First-principles data

Crystal & Symmetry & Case & Theory & Cell volume per atom [Å³ per atom] & experiment \\
\hline
C$_{16}$H$_{11}$ClO & P1, triclinic & under uniaxial strain of +1.5% in the [010] direction & rVV10 & 9.9 & unstrained C16H11ClO (P1): volume = 10.22 Å³/atom (100 K, diffraction) \\
C$_8$H$_7$BrO$_2$Ru & P$\bar{1}$, triclinic & - & rVV10 & 11.8 & volume = 12.71 Å³/atom (298 K, diffraction) \\
Sc4PdPt3 & R-3m & - & MACE-MPA-0 (machine-learned potential) & 17.9 & - \\
CoCu$_6$ & R$\bar{3}$m, rhombohedral & - & MACE-MPA-0 (machine-learned potential) & 11.8 & - \\
Pb2HgS2Te & Cm & - & WC & 27.8 & - \\
Mg$_2$Hg$_2$Zn$_3$S$_7$ & Cm, monoclinic & - & PBEsol & 21.8 & - \\
NaHSe & P21/m & - & PET-MAD-S 1.6 (machine-learned potential) & 19.2 & - \\
LiCaFeO$_3$ & C2, monoclinic & - & rigid-ion Morse (force field) & 10.7 & - \\
Zr2Co3Ni & R-3m & -0.75% biaxial strain in the (10-10) plane & PBEsol & 13.1 & - \\
Ni$_9$AuPb$_2$ & P4/mmm, tetragonal & - & SevenNet-l3i5 (machine-learned potential) & 13.4 & - \\
CoSn$_4$ & P4/nbm, tetragonal & +0.5% (001) biaxial strain & PET-MAD-S 1.6 (machine-learned potential) & 22.9 & - \\
Mg$_2$Sc$_2$Co & I4/mmm, tetragonal & - & PET-OMat-S (machine-learned potential) & 20.2 & - \\
Ti$_2$CoSb & P2$_1$/m, monoclinic & - & PBEsol & 16.5 & - \\
CsRb$_2$RhO$_4$ & I$\bar{4}$m2, tetragonal & - & PBEsol & 20.1 & - \\
SrNiMnGe$_2$ & I$\bar{4}$m2, tetragonal & -1% (110) biaxial strain & PBEsol & 17.7 & - \\
Cu$_6$TaVTe$_8$ & P$\bar{4}$m2, tetragonal & - & MACE-MPA-0 (machine-learned potential) & 27.0 & - \\